{"formula": "TaZrCN", "sg": "P3m1, trigonal", "case": "uniaxially strained by -2.4% along [1-100]", "xc": "r²SCAN+D3(BJ)-ATM", "density of states within about 0.2 eV of the Fermi energy [states/eV per atom]": 0.657, "Fermi-surface average of v_F [10⁵ m/s]": 3.049, "total energy per atom referenced to zero strain [meV/atom]": 8.840, "tension-positive uniaxial stress [GPa]": -10.21}
{"formula": "YSc2In2N5", "sg": "R-3m", "xc": "optB88-vdW", "calculated direct gap E_g,dir [eV]": 1.857}
{"formula": "VC", "sg": "Fm-3m, cubic", "case": "lattice parameters set to TaC values", "xc": "DFT (LDA)", "calculated VBM–CBM gap [eV]": 0.0, "measured": "unstrained VC (NaCl type, Fm-3m): band gap = 0 eV (a metal, no gap)"}
{"formula": "BaSi2", "sg": "P6/mmm", "xc": "PBE+D3(BJ)", "elastic stiffness constant C13 [GPa]": 33.48, "elastic stiffness constant C33 [GPa]": 100.7, "elastic stiffness constant C44 [GPa]": 48.96, "Hill-averaged Poisson ratio": 0.323, "polycrystalline longitudinal elastic wave velocity v_l [km/s]": 4.382, "v_t (polycrystal) [km/s]": 2.240, "measured": "BaSi2 (Pnma): longitudinal speed of sound = 4.1 km/s (measured sound velocity)"}